Relaxed structures from a DFT study of B on S's site in ZnS (F-43m)

They can include metastable forms and reference structures, such as a clean host or a free molecule. Learned potentials proposed many of the starting structures, and made any amorphous part.

A periodic cell (BS26Zn27, charge +3), relaxed in HSE06:
54
Lattice="-8.0852 0 8.0852 0 8.0852 8.0852 -8.0852 8.0852 0" pbc="T T T"
Zn -7.895 8.054 0.212
Zn -2.884 5.644 2.966
Zn -5.063 7.896 3.026
Zn -8.239 10.923 3.07
S -3.969 3.979 4.021
S -6.726 6.76 4.022
S -9.431 9.334 4.089
Zn -7.992 2.841 5.184
Zn -5.285 5.444 5.316
Zn -10.782 5.439 5.364
Zn -2.599 8.03 5.442
Zn -10.722 10.738 5.43
Zn -8.043 8.064 5.467
Zn -5.4 10.76 5.454
Zn -8.049 13.462 5.503
S -6.644 4.08 6.605
S -3.983 6.739 6.746
S -12.085 9.369 6.743
S -9.419 6.696 6.763
S -6.713 9.405 6.775
S -9.411 12.092 6.767
Zn -5.066 2.963 7.784
Zn -7.943 5.422 7.957
Zn -5.389 8.044 8.091
Zn -10.685 8.106 8.111
Zn -8.046 10.778 8.105
Zn -3.071 10.866 8.068
Zn -10.731 13.469 8.093
Zn -5.467 13.503 8.128
B -8.553 1.872 8.16
S -8.995 3.422 9.065
S -6.748 6.692 9.432
S -12.111 6.763 9.427
S -9.394 9.439 9.445
S -9.415 14.817 9.43
S -4.072 9.393 9.456
S -12.106 12.118 9.457
S -6.726 12.121 9.46
Zn -8.047 8.105 10.747
Zn -8.076 13.483 10.746
Zn -5.375 5.41 10.77
Zn -10.723 10.783 10.763
Zn -5.402 10.765 10.775
Zn -10.781 16.136 10.76
S -6.72 9.413 12.122
S -9.453 12.2 12.081
S -12.144 14.833 12.117
S -9.328 6.727 12.16
S -12.021 9.484 12.227
S -14.768 12.149 12.177
Zn -5.389 8.085 13.469
S -9.572 9.81 14.71
S -12.229 12.267 14.786
S -14.819 14.884 14.876

A periodic cell (BS26Zn27, charge +2, net moment 1 μB), relaxed in HSE06 with forces of up to 0.11 eV/Å left:
54
Lattice="-8.0852 0 8.0852 0 8.0852 8.0852 -8.0852 8.0852 0" pbc="T T T"
Zn -5.395 5.383 0.03
Zn -7.909 8.016 0.25
Zn -2.829 5.667 2.966
Zn -5.034 7.934 3.025
Zn -8.262 10.915 3.142
S -3.965 4.023 3.998
S -6.753 6.835 3.967
S -9.517 9.359 4.139
Zn -8 2.894 5.146
Zn -10.778 5.431 5.348
Zn -5.277 5.52 5.274
Zn -8.071 8.089 5.466
Zn -10.844 10.764 5.501
Zn -5.344 10.757 5.488
Zn -8.046 13.457 5.527
S -6.658 4.202 6.501
S -3.967 6.779 6.73
S -9.451 6.725 6.754
S -12.23 9.416 6.781
S -6.715 9.419 6.78
S -9.448 12.103 6.78
Zn -5.824 2.529 7.934
Zn -7.958 5.427 7.951
Zn -2.791 10.781 8.042
Zn -5.367 8.072 8.098
Zn -10.754 8.159 8.054
Zn -8.079 10.777 8.11
Zn -10.89 13.371 8.107
B -7.982 2.017 8.253
S -8.866 3.464 9.121
S -12.352 11.968 9.314
S -6.729 6.707 9.414
S -12.085 6.771 9.437
S -9.442 9.446 9.444
S -4.012 9.432 9.423
S -6.728 12.132 9.437
S -9.484 14.791 9.394
Zn -5.38 5.347 10.728
Zn -8.028 8.135 10.717
Zn -10.844 10.84 10.675
Zn -5.37 10.787 10.736
Zn -8.093 13.505 10.718
Zn -2.714 8.049 10.762
S -9.499 12.196 12.008
S -6.702 9.447 12.086
S -12.165 14.8 12.097
S -9.285 6.758 12.17
S -14.752 12.129 12.228
S -11.952 9.477 12.266
Zn -5.395 8.079 13.447
Zn -10.578 8.076 13.595
S -9.207 9.704 14.825
S -12.107 12.19 14.841
S -14.795 14.851 14.893

A periodic cell (BS26Zn27, charge +1), relaxed in HSE06:
54
Lattice="-8.0852 0 8.0852 0 8.0852 8.0852 -8.0852 8.0852 0" pbc="T T T"
Zn -5.408 5.423 0.015
Zn -10.715 8.049 2.726
Zn -3.185 5.854 2.892
Zn -7.702 10.531 3.3
S -4.042 4.05 3.974
S -6.808 6.837 3.998
S -9.429 9.326 4.228
Zn -5.422 5.475 5.258
Zn -2.679 2.74 5.378
Zn -0.072 5.425 5.442
Zn -10.752 5.341 5.466
Zn -8.097 7.975 5.585
Zn -5.251 10.783 5.596
S -6.731 4.022 6.544
S -4.069 6.718 6.693
S -12.117 9.399 6.69
S -6.717 9.406 6.827
S -9.471 12.138 6.77
S -9.435 6.603 6.941
Zn -5.141 2.956 7.767
Zn -7.963 0.12 8.034
Zn -7.862 5.322 8.062
Zn -2.7 5.453 8.097
Zn -10.816 8.091 8.149
Zn -5.34 8.064 8.132
Zn -8.095 10.795 8.1
S -8.598 3.135 9.317
S -12.438 7.026 9.442
S -9.46 9.444 9.44
B -15.582 9.717 9.365
S -12.15 12.115 9.442
S -6.753 12.149 9.429
S -9.402 14.866 9.38
S -6.7 6.681 9.49
S -3.964 9.402 9.464
Zn -8.106 8.086 10.735
Zn -14.059 8.611 10.666
Zn -5.391 10.779 10.697
Zn -10.821 10.755 10.821
Zn -8.118 13.515 10.761
Zn -13.443 13.46 10.861
S -9.464 6.698 12.048
S -6.7 9.393 12.049
S -12.277 9.45 12.082
S -9.456 12.143 12.098
S -12.055 14.784 12.177
S -14.685 12.199 12.384
Zn -8.126 10.706 13.334
Zn -5.402 8.048 13.424
Zn -10.886 8.076 13.354
S -9.44 9.306 14.618
S -14.826 14.831 14.802
S -11.984 12.108 15.037
Zn -10.604 10.574 16.137

A periodic cell (BS26Zn27, net moment 3 μB), relaxed in HSE06 with forces of up to 0.11 eV/Å left:
54
Lattice="-8.0852 0 8.0852 0 8.0852 8.0852 -8.0852 8.0852 0" pbc="T T T"
Zn -2.695 0.004 2.696
Zn -5.389 2.697 2.693
Zn -8.084 5.394 2.696
S -4.041 4.045 4.04
S -6.735 6.752 4.026
S -9.416 9.432 4.029
Zn -5.386 0.004 5.389
Zn -8.082 2.7 5.399
Zn -2.694 2.704 5.387
Zn -10.778 5.388 5.389
Zn -5.388 5.4 5.387
Zn -8.083 8.088 5.389
S -9.429 6.732 6.735
S -4.043 6.739 6.74
S -6.734 9.434 6.735
S -9.43 12.126 6.738
S -6.726 4.029 6.753
S -12.136 9.432 6.752
Zn -10.769 2.7 8.084
Zn -13.471 5.394 8.082
Zn -8.083 5.388 8.083
Zn -2.691 5.401 8.082
Zn -10.776 8.087 8.083
Zn -5.394 8.093 8.088
Zn -8.082 10.784 8.085
Zn -16.101 8.154 8.151
Zn -13.54 10.714 8.153
S -9.414 4.028 9.44
S -6.734 6.729 9.433
S -12.141 6.752 9.432
B -14.822 9.443 9.43
S -9.432 9.433 9.433
S -4.039 9.432 9.431
S -12.138 12.114 9.423
S -6.734 12.125 9.433
S -9.415 14.837 9.434
Zn -13.539 8.156 10.712
Zn -16.1 10.714 10.711
Zn -10.779 5.401 10.778
Zn -8.079 8.092 10.774
Zn -10.785 10.787 10.78
Zn -13.472 13.473 10.781
S -9.427 6.739 12.124
S -12.138 9.426 12.112
S -6.736 9.431 12.128
S -14.829 12.114 12.114
S -9.427 12.121 12.128
S -12.124 14.817 12.129
Zn -8.085 5.4 13.476
Zn -10.778 8.09 13.475
Zn -13.473 10.786 13.465
S -9.414 9.426 14.838
S -12.126 12.121 14.823
S -14.819 14.836 14.837

A periodic cell (BS26Zn27, charge -1, net moment 2 μB), relaxed in HSE06:
54
Lattice="-8.0852 0 8.0852 0 8.0852 8.0852 -8.0852 8.0852 0" pbc="T T T"
Zn -5.386 2.711 2.696
Zn -8.07 5.471 2.686
Zn -10.75 8.073 2.682
S -9.412 9.42 4.043
S -4.026 4.036 4.051
S -6.699 6.752 4.059
Zn -8.096 2.723 5.381
Zn -10.774 5.402 5.396
Zn -5.391 5.39 5.397
Zn -13.474 8.071 5.402
Zn -8.068 8.07 5.391
Zn -2.684 8.065 5.401
Zn -10.771 10.774 5.399
S -6.732 4.026 6.745
S -6.73 9.435 6.75
S -9.428 12.124 6.748
S -9.425 6.735 6.76
S -4.034 6.719 6.757
S -12.132 9.422 6.753
Zn -7.962 0.298 8.127
Zn -10.766 2.72 8.088
Zn -8.083 5.365 8.097
Zn -13.472 5.471 8.112
Zn -10.798 8.072 8.114
Zn -5.38 8.089 8.091
Zn -8.073 10.796 8.1
Zn -10.768 13.478 8.126
Zn -13.634 10.623 8.159
S -6.73 6.731 9.44
S -9.426 9.435 9.44
S -4.033 9.435 9.441
S -12.162 12.079 9.406
S -6.729 12.148 9.441
S -9.391 14.877 9.385
S -9.388 3.998 9.468
S -12.141 6.778 9.499
B -14.793 9.347 9.459
Zn -16.021 10.626 10.703
Zn -10.771 5.389 10.761
Zn -8.081 8.089 10.787
Zn -13.573 8.348 10.765
Zn -10.788 10.801 10.789
Zn -13.464 13.446 10.778
S -9.418 6.719 12.13
S -6.728 9.435 12.132
S -14.816 12.106 12.128
S -9.419 12.166 12.106
S -12.123 14.818 12.118
S -12.072 9.453 12.189
Zn -13.451 10.803 13.49
Zn -16.146 13.478 13.488
S -9.464 9.461 14.784
S -14.844 14.852 14.836
S -12.131 12.165 14.854

A periodic cell (BS26Zn27, charge -2, net moment 1 μB), relaxed in HSE06:
54
Lattice="-8.0852 0 8.0852 0 8.0852 8.0852 -8.0852 8.0852 0" pbc="T T T"
Zn -5.695 8.207 2.614
Zn -5.374 2.696 2.695
Zn -10.677 8.097 2.683
S -4.016 4.027 4.042
S -9.368 9.486 4.004
S -6.764 6.675 4.092
Zn -10.774 5.391 5.391
Zn -5.372 5.383 5.389
Zn -0.006 5.384 5.391
Zn -13.444 8.094 5.425
Zn -8.106 8.095 5.362
Zn -10.776 10.723 5.392
S -6.78 4.09 6.699
S -4.028 6.724 6.743
S -9.46 6.768 6.749
S -6.732 9.425 6.742
S -9.442 12.111 6.739
S -12.18 9.484 6.782
Zn -10.679 2.676 8.099
Zn -13.432 5.403 8.091
Zn -8.119 5.4 8.086
Zn -10.87 8.097 8.1
Zn -5.369 8.089 8.085
Zn -8.09 10.78 8.09
Zn -10.781 13.466 8.122
Zn -15.864 8.196 8.171
Zn -5.779 2.649 8.257
S -6.726 6.74 9.438
B -14.82 9.362 9.43
S -9.451 9.427 9.436
S -4.013 9.424 9.44
S -12.174 12.108 9.395
S -6.731 12.12 9.435
S -9.398 14.818 9.386
S -9.37 4.019 9.477
S -12.152 6.737 9.482
Zn -15.77 10.726 10.617
Zn -10.769 5.383 10.737
Zn -8.094 8.087 10.783
Zn -10.867 10.767 10.774
Zn -13.427 13.484 10.789
Zn -8.114 13.488 10.778
S -9.436 6.724 12.126
S -12.149 9.378 12.128
S -6.727 9.422 12.125
S -9.461 12.096 12.113
S -12.084 14.856 12.12
S -14.767 12.172 12.174
Zn -10.774 8.119 13.477
Zn -13.431 10.771 13.466
Zn -8.111 10.768 13.489
S -9.395 9.376 14.828
S -12.079 12.095 14.846
S -14.784 14.758 14.779

A periodic cell (BS26Zn27, charge -3), relaxed in HSE06:
54
Lattice="-8.0852 0 8.0852 0 8.0852 8.0852 -8.0852 8.0852 0" pbc="T T T"
Zn -5.383 2.705 2.698
Zn -8.099 5.439 2.711
Zn -10.73 8.073 2.708
S -4.04 4.052 4.042
S -6.722 6.734 4.042
S -9.449 9.445 4.063
Zn -8.095 8.073 5.341
Zn -5.423 5.412 5.382
Zn -13.461 8.075 5.436
Zn -10.78 10.772 5.388
Zn -8.082 2.697 5.461
S -6.694 4.051 6.726
S -9.417 6.719 6.747
S -4.038 6.744 6.733
S -12.104 9.442 6.719
S -6.741 9.428 6.728
S -9.431 12.135 6.734
Zn -10.711 2.698 8.084
Zn -8.079 5.32 8.087
Zn -13.458 5.435 8.069
Zn -10.821 8.073 8.072
Zn -5.385 8.088 8.08
Zn -8.087 10.791 8.079
Zn -10.774 13.496 8.112
Zn -15.938 8.307 8.313
Zn -13.658 10.583 8.275
S -12.124 6.734 9.44
S -6.733 6.724 9.433
S -9.436 9.429 9.428
S -4.03 9.426 9.439
B -14.828 9.495 9.424
S -12.108 12.141 9.4
S -6.737 12.134 9.435
S -9.436 14.814 9.422
S -9.444 4.053 9.471
Zn -13.712 8.316 10.537
Zn -15.978 10.585 10.589
Zn -10.786 5.413 10.744
Zn -8.086 8.086 10.783
Zn -10.841 10.786 10.784
Zn -13.473 13.41 10.78
S -9.435 6.743 12.13
S -12.134 9.4 12.117
S -6.729 9.428 12.136
S -14.855 12.139 12.143
S -9.423 12.098 12.129
S -12.131 14.804 12.123
Zn -13.47 10.785 13.409
Zn -10.782 8.15 13.472
Zn -16.138 13.497 13.478
Zn -10.774 13.463 13.475
S -9.424 9.395 14.831
S -12.124 12.1 14.824
S -14.829 14.815 14.818

A periodic cell (BS26Zn27, charge -1), relaxed in HSE06:
54
Lattice="-8.0852 0 8.0852 0 8.0852 8.0852 -8.0852 8.0852 0" pbc="T T T"
Zn -10.675 8.122 2.662
Zn -5.624 8.138 2.663
S -9.282 9.52 3.914
S -4.021 4 4.048
S -6.761 6.661 4.098
Zn -8.091 8.113 5.343
Zn -10.776 5.411 5.389
Zn -5.366 5.365 5.398
Zn -0.021 5.366 5.379
Zn -13.463 8.115 5.432
Zn -10.78 10.707 5.387
S -6.819 4.097 6.707
S -4.036 6.712 6.747
S -9.486 6.825 6.733
S -6.731 9.432 6.73
S -9.449 12.083 6.727
S -12.272 9.521 6.862
Zn -10.699 2.677 8.078
Zn -13.445 5.392 8.089
Zn -8.146 5.466 8.06
Zn -15.923 8.137 8.114
Zn -10.883 8.123 8.113
Zn -5.377 8.093 8.077
Zn -8.087 10.771 8.09
Zn -10.785 13.45 8.101
Zn -5.846 2.778 8.329
S -9.36 4.031 9.442
S -6.734 6.751 9.431
B -14.824 9.221 9.437
S -9.453 9.431 9.44
S -4.015 9.431 9.424
S -12.195 12.115 9.424
S -6.734 12.115 9.432
S -9.402 14.814 9.381
S -12.153 6.729 9.482
Zn -15.719 10.859 10.543
Zn -10.772 5.367 10.759
Zn -8.094 8.092 10.785
Zn -10.855 10.761 10.785
Zn -5.384 10.77 10.772
Zn -8.11 13.477 10.773
Zn -13.412 13.551 10.804
S -9.435 6.713 12.118
S -12.144 9.369 12.133
S -6.739 9.432 12.133
S -9.474 12.11 12.11
S -12.067 14.908 12.132
S -14.735 12.183 12.162
Zn -10.776 8.085 13.477
Zn -13.42 10.768 13.474
Zn -8.134 10.767 13.475
S -9.405 9.369 14.821
S -12.078 12.112 14.839
S -14.79 14.746 14.763

A periodic cell (BS26Zn27, net moment 1 μB), relaxed in HSE06:
54
Lattice="-8.0852 0 8.0852 0 8.0852 8.0852 -8.0852 8.0852 0" pbc="T T T"
Zn -8.114 5.463 2.672
Zn -10.703 8.048 2.725
Zn -3.16 5.851 2.898
Zn -7.741 10.474 3.232
S -4.026 4.051 3.966
S -6.779 6.845 3.997
S -9.463 9.339 4.246
Zn -5.409 5.463 5.283
Zn -2.718 2.742 5.434
Zn -0.052 5.421 5.439
Zn -10.737 5.351 5.458
Zn -8.101 7.966 5.566
Zn -5.263 10.8 5.574
S -6.68 4.027 6.551
S -4.059 6.735 6.704
S -12.145 9.417 6.726
S -6.718 9.41 6.811
S -9.454 12.143 6.775
S -9.417 6.591 6.942
Zn -7.909 0.214 8.026
Zn -5.58 2.549 8.035
Zn -10.584 2.515 8.092
Zn -7.907 5.204 8.105
Zn -13.482 5.426 8.106
Zn -2.726 5.422 8.116
Zn -10.812 8.092 8.113
Zn -5.36 8.058 8.134
Zn -8.094 10.786 8.106
B -15.334 9.903 9.247
S -8.62 3.221 9.319
S -9.381 14.898 9.35
S -12.412 7.019 9.447
S -9.459 9.438 9.444
S -12.217 12.068 9.357
S -6.749 12.15 9.435
S -6.705 6.658 9.467
S -3.967 9.402 9.462
Zn -8.08 8.08 10.719
Zn -14.039 8.674 10.653
Zn -5.389 10.774 10.711
Zn -10.855 10.805 10.766
Zn -13.43 13.413 10.822
S -9.449 6.713 12.054
S -6.702 9.392 12.06
S -12.24 9.466 12.092
S -9.456 12.145 12.072
S -12.062 14.766 12.154
S -14.718 12.174 12.351
Zn -10.862 8.092 13.375
Zn -8.089 10.771 13.354
Zn -13.448 16.141 13.435
S -9.427 9.354 14.623
S -14.814 14.836 14.805
S -11.98 12.112 15.031

A periodic cell (BS26Zn27, charge +3), relaxed in DD-RSH-CAM:
54
Lattice="-8.0852 0 8.0852 0 8.0852 8.0852 -8.0852 8.0852 0" pbc="T T T"
Zn -5.478 5.435 0.044
Zn -7.861 8.079 0.244
Zn -2.858 5.616 2.927
Zn -5.07 7.921 3.006
Zn -8.232 10.907 3.067
S -3.963 3.973 4.012
S -6.727 6.766 4.009
S -9.425 9.326 4.095
Zn -7.997 2.839 5.189
Zn -5.284 5.438 5.303
Zn -10.786 5.435 5.362
Zn -10.73 10.727 5.431
Zn -2.581 8.021 5.458
Zn -8.04 8.05 5.473
Zn -5.386 10.755 5.451
Zn -8.044 13.46 5.494
S -6.647 4.081 6.605
S -3.983 6.726 6.747
S -12.101 9.362 6.744
S -9.426 6.687 6.763
S -6.714 9.414 6.769
S -9.406 12.089 6.754
Zn -5.111 2.929 7.81
Zn -7.957 5.411 7.965
Zn -5.389 8.039 8.083
Zn -10.686 8.105 8.102
Zn -8.051 10.774 8.109
Zn -3.077 10.887 8.075
Zn -10.733 13.452 8.094
B -8.534 1.93 8.183
S -9.022 3.463 9.084
S -6.742 6.684 9.424
S -12.107 6.769 9.42
S -4.073 9.392 9.45
S -9.411 14.831 9.409
S -9.399 9.433 9.455
S -12.128 12.115 9.46
S -6.721 12.12 9.458
Zn -8.039 8.096 10.746
Zn -8.077 13.489 10.735
Zn -5.377 5.409 10.779
Zn -10.726 10.791 10.764
Zn -5.403 10.755 10.778
Zn -10.772 16.142 10.753
S -6.726 9.412 12.13
S -9.448 12.208 12.079
S -12.133 14.841 12.107
S -9.328 6.724 12.151
S -11.998 9.479 12.231
S -14.764 12.133 12.177
Zn -5.391 8.073 13.463
S -9.555 9.809 14.748
S -12.241 12.284 14.79
S -14.841 14.901 14.876

A periodic cell (BS26Zn27, charge +2, net moment 1 μB), relaxed in DD-RSH-CAM:
54
Lattice="-8.0852 0 8.0852 0 8.0852 8.0852 -8.0852 8.0852 0" pbc="T T T"
Zn -5.399 5.388 0.026
Zn -7.91 8.021 0.278
Zn -2.792 5.645 2.923
Zn -5.045 7.968 2.995
Zn -8.255 10.896 3.139
S -6.754 6.844 3.945
S -3.957 4.033 3.986
S -9.515 9.353 4.153
Zn -8.009 2.883 5.152
Zn -10.782 5.437 5.348
Zn -5.275 5.526 5.258
Zn -8.067 8.073 5.466
Zn -10.86 10.761 5.498
Zn -5.337 10.755 5.499
Zn -8.033 13.453 5.529
S -6.658 4.2 6.488
S -3.955 6.781 6.718
S -9.448 6.716 6.761
S -12.244 9.421 6.791
S -6.724 9.421 6.776
S -9.448 12.095 6.764
Zn -5.822 2.542 7.95
Zn -7.95 5.426 7.954
Zn -10.757 8.153 8.046
Zn -5.367 8.063 8.086
Zn -8.074 10.784 8.109
Zn -2.795 10.782 8.053
Zn -10.9 13.352 8.097
B -8.009 2.049 8.285
S -8.884 3.501 9.133
S -12.358 11.949 9.325
S -6.733 6.722 9.42
S -12.088 6.771 9.427
S -9.439 9.443 9.431
S -4.018 9.419 9.421
S -6.721 12.136 9.444
S -9.506 14.783 9.382
Zn -5.393 5.341 10.727
Zn -8.033 8.138 10.726
Zn -10.834 10.831 10.681
Zn -5.362 10.784 10.741
Zn -8.101 13.506 10.713
Zn -10.792 16.136 10.763
S -9.501 12.204 12.013
S -6.695 9.446 12.09
S -12.169 14.798 12.081
S -9.275 6.746 12.172
S -14.746 12.114 12.23
S -11.947 9.482 12.274
Zn -5.391 8.07 13.445
Zn -10.554 8.081 13.6
S -12.1 12.199 14.847
S -9.199 9.693 14.856
S -14.803 14.871 14.902

A periodic cell (BS26Zn27, charge +1), relaxed in DD-RSH-CAM with forces of up to 0.14 eV/Å left:
54
Lattice="-8.0852 0 8.0852 0 8.0852 8.0852 -8.0852 8.0852 0" pbc="T T T"
Zn -5.417 5.423 0.011
Zn -10.701 8.056 2.734
Zn -3.173 5.831 2.854
Zn -7.696 10.562 3.342
S -4.042 4.04 3.958
S -6.806 6.838 3.987
S -9.42 9.329 4.24
Zn -5.42 5.466 5.249
Zn -2.813 8.051 5.265
Zn -2.686 2.736 5.373
Zn -0.087 5.443 5.448
Zn -10.74 5.34 5.47
Zn -8.097 7.956 5.592
Zn -5.237 10.778 5.61
S -6.73 4.026 6.543
S -4.082 6.703 6.705
S -12.121 9.395 6.684
S -6.726 9.41 6.822
S -9.471 12.133 6.764
S -9.43 6.592 6.966
Zn -5.162 2.938 7.774
Zn -7.968 0.142 8.008
Zn -7.888 5.27 8.1
Zn -2.694 5.449 8.103
Zn -10.814 8.095 8.143
Zn -5.347 8.063 8.13
Zn -8.099 10.794 8.102
S -8.612 3.149 9.349
S -12.449 7.039 9.435
S -9.456 9.442 9.447
B -15.574 9.756 9.377
S -12.169 12.129 9.435
S -6.756 12.149 9.432
S -9.394 14.89 9.367
S -6.694 6.666 9.477
S -3.957 9.394 9.461
Zn -8.089 8.077 10.723
Zn -14.028 8.592 10.65
Zn -5.391 10.765 10.69
Zn -10.831 10.76 10.804
Zn -8.126 13.519 10.753
Zn -13.444 13.463 10.872
S -9.464 6.699 12.025
S -6.708 9.399 12.047
S -12.269 9.451 12.08
S -9.463 12.139 12.089
S -12.041 14.785 12.177
S -14.67 12.225 12.424
Zn -8.127 10.713 13.336
Zn -5.399 8.049 13.411
S -9.456 9.311 14.602
S -14.823 14.843 14.796
S -11.973 12.116 15.049
Zn -10.593 10.578 16.152

A periodic cell (BS26Zn27, net moment 3 μB), relaxed in DD-RSH-CAM with forces of up to 0.13 eV/Å left:
54
Lattice="-8.0852 0 8.0852 0 8.0852 8.0852 -8.0852 8.0852 0" pbc="T T T"
Zn -2.694 0.003 2.696
Zn -5.389 2.697 2.693
Zn -8.084 5.394 2.696
S -4.042 4.045 4.039
S -6.733 6.752 4.026
S -9.416 9.434 4.029
Zn -5.386 0.003 5.389
Zn -8.081 2.7 5.399
Zn -2.694 2.705 5.387
Zn -10.778 5.388 5.389
Zn -5.388 5.4 5.387
Zn -8.083 8.087 5.388
S -9.429 6.733 6.735
S -4.044 6.74 6.74
S -6.734 9.434 6.735
S -9.429 12.127 6.738
S -6.725 4.03 6.752
S -12.136 9.434 6.751
Zn -10.769 2.699 8.084
Zn -13.471 5.394 8.082
Zn -8.083 5.387 8.083
Zn -2.691 5.4 8.082
Zn -16.106 8.148 8.146
Zn -10.777 8.086 8.083
Zn -5.393 8.092 8.088
Zn -13.534 10.72 8.146
Zn -8.081 10.783 8.086
S -9.415 4.029 9.441
S -6.734 6.73 9.433
S -12.141 6.752 9.434
B -14.821 9.443 9.43
S -9.432 9.434 9.433
S -4.039 9.433 9.431
S -12.138 12.115 9.422
S -6.734 12.127 9.433
S -9.415 14.837 9.433
Zn -13.534 8.15 10.717
Zn -16.106 10.719 10.717
Zn -10.779 5.4 10.779
Zn -8.079 8.092 10.774
Zn -10.785 10.786 10.781
Zn -13.472 13.472 10.781
S -9.427 6.74 12.124
S -12.138 9.425 12.113
S -6.736 9.432 12.129
S -14.83 12.115 12.114
S -9.427 12.122 12.128
S -12.124 14.818 12.129
Zn -8.086 5.399 13.476
Zn -10.778 8.089 13.475
Zn -13.472 10.785 13.465
S -9.415 9.425 14.837
S -12.126 12.121 14.823
S -14.821 14.836 14.836

A periodic cell (BS26Zn27, charge -1, net moment 2 μB), relaxed in DD-RSH-CAM with forces of up to 0.10 eV/Å left:
54
Lattice="-8.0852 0 8.0852 0 8.0852 8.0852 -8.0852 8.0852 0" pbc="T T T"
Zn -5.385 2.708 2.698
Zn -8.062 5.483 2.675
Zn -10.746 8.078 2.674
S -9.41 9.415 4.049
S -4.024 4.035 4.052
S -6.697 6.751 4.073
Zn -10.774 5.4 5.396
Zn -5.386 5.383 5.401
Zn -8.071 8.066 5.403
Zn -2.681 8.058 5.403
Zn -10.77 10.768 5.4
S -6.741 4.03 6.735
S -12.134 9.418 6.747
S -6.724 9.438 6.746
S -9.428 12.122 6.747
S -9.437 6.734 6.77
S -4.032 6.721 6.755
Zn -7.962 0.277 8.094
Zn -10.76 2.723 8.088
Zn -8.084 5.364 8.098
Zn -13.48 5.482 8.123
Zn -10.803 8.078 8.123
Zn -5.38 8.088 8.089
Zn -13.643 10.628 8.133
Zn -8.072 10.79 8.098
Zn -10.771 13.471 8.126
S -6.731 6.732 9.439
S -9.427 9.439 9.447
S -4.033 9.44 9.433
S -12.171 12.074 9.398
S -6.729 12.145 9.441
S -9.39 14.883 9.371
S -9.377 3.992 9.474
S -12.143 6.785 9.514
B -14.792 9.339 9.459
Zn -16.012 10.629 10.731
Zn -10.767 5.382 10.76
Zn -8.081 8.088 10.79
Zn -13.573 8.328 10.801
Zn -10.796 10.8 10.787
Zn -13.464 13.444 10.775
S -9.42 6.719 12.13
S -6.735 9.441 12.134
S -14.809 12.109 12.137
S -9.424 12.181 12.085
S -12.114 14.816 12.107
S -12.073 9.456 12.198
Zn -13.441 10.81 13.502
Zn -8.107 10.819 13.451
Zn -16.148 13.473 13.486
Zn -13.47 16.154 13.475
S -9.462 9.468 14.776
S -14.843 14.851 14.822
S -12.13 12.182 14.87

A periodic cell (BS26Zn27, charge -2, net moment 1 μB), relaxed in DD-RSH-CAM:
54
Lattice="-8.0852 0 8.0852 0 8.0852 8.0852 -8.0852 8.0852 0" pbc="T T T"
Zn -5.693 8.197 2.621
Zn -5.374 2.695 2.694
Zn -10.67 8.102 2.681
S -4.013 4.024 4.041
S -9.361 9.501 3.997
S -6.765 6.67 4.098
Zn -10.774 5.391 5.391
Zn -5.362 5.382 5.388
Zn -0.016 5.382 5.391
Zn -13.441 8.098 5.429
Zn -8.109 8.099 5.358
Zn -10.776 10.721 5.392
S -6.779 4.096 6.693
S -4.026 6.727 6.745
S -6.733 9.426 6.741
S -9.445 12.108 6.74
S -9.462 6.774 6.752
S -12.187 9.5 6.79
Zn -10.673 2.674 8.103
Zn -13.431 5.405 8.094
Zn -8.121 5.398 8.087
Zn -10.876 8.102 8.102
Zn -5.37 8.089 8.086
Zn -8.089 10.778 8.09
Zn -10.781 13.464 8.119
Zn -15.866 8.187 8.164
Zn -5.78 2.65 8.251
S -6.726 6.738 9.437
B -14.82 9.358 9.43
S -9.452 9.428 9.435
S -4.012 9.425 9.44
S -12.177 12.105 9.385
S -6.731 12.122 9.435
S -9.396 14.822 9.376
S -9.367 4.016 9.487
S -12.155 6.742 9.492
Zn -15.769 10.727 10.623
Zn -10.769 5.382 10.74
Zn -8.093 8.086 10.782
Zn -10.872 10.764 10.771
Zn -13.425 13.482 10.788
Zn -8.116 13.489 10.775
S -9.438 6.727 12.123
S -12.151 9.371 12.125
S -6.726 9.422 12.127
S -9.463 12.094 12.11
S -12.082 14.862 12.118
S -14.768 12.178 12.18
Zn -10.774 8.114 13.476
Zn -13.43 10.769 13.465
Zn -8.112 10.765 13.491
S -9.394 9.369 14.83
S -12.077 12.093 14.849
S -14.783 14.752 14.772

A periodic cell (BS26Zn27, charge -3), relaxed in DD-RSH-CAM:
54
Lattice="-8.0852 0 8.0852 0 8.0852 8.0852 -8.0852 8.0852 0" pbc="T T T"
Zn -5.384 2.705 2.697
Zn -8.097 5.441 2.71
Zn -10.726 8.075 2.706
S -4.041 4.053 4.04
S -6.714 6.737 4.04
S -9.45 9.454 4.064
Zn -8.092 8.074 5.337
Zn -2.695 2.695 5.388
Zn -5.416 5.413 5.381
Zn -13.464 8.076 5.44
Zn -8.079 2.694 5.466
S -6.684 4.052 6.726
S -4.038 6.747 6.732
S -6.741 9.429 6.727
S -12.103 9.451 6.718
S -9.429 12.136 6.736
S -9.414 6.72 6.75
Zn -10.706 2.695 8.087
Zn -8.076 5.314 8.09
Zn -13.459 5.438 8.071
Zn -10.825 8.075 8.075
Zn -5.385 8.087 8.08
Zn -8.086 10.79 8.079
Zn -10.774 13.497 8.104
Zn -15.94 8.301 8.312
Zn -13.653 10.584 8.271
S -12.127 6.736 9.449
S -6.733 6.725 9.433
S -9.437 9.43 9.428
S -4.03 9.427 9.439
B -14.829 9.496 9.424
S -12.107 12.141 9.39
S -6.737 12.136 9.435
S -9.434 14.816 9.413
S -9.444 4.053 9.481
Zn -13.71 8.311 10.539
Zn -15.982 10.587 10.594
Zn -10.787 5.414 10.752
Zn -8.086 8.086 10.783
Zn -10.845 10.783 10.782
Zn -13.475 13.403 10.777
S -9.436 6.746 12.13
S -12.136 9.392 12.115
S -6.73 9.43 12.136
S -14.864 12.139 12.143
S -9.42 12.095 12.127
S -12.135 14.806 12.12
Zn -13.472 10.781 13.405
Zn -10.782 8.144 13.471
Zn -16.145 13.498 13.478
Zn -10.774 13.462 13.476
S -9.422 9.386 14.832
S -12.126 12.097 14.826
S -14.838 14.816 14.82
